DFT results

Compound	experiment	Functional	Calculated electronic band gap [eV]
vacancy-ordered double perovskite Cs2ZrBr6	Cs2ZrBr6 (Fm-3m): optical gap 3.76 eV (nanostructure, UV-visible absorption onset)	r²SCANh	3.9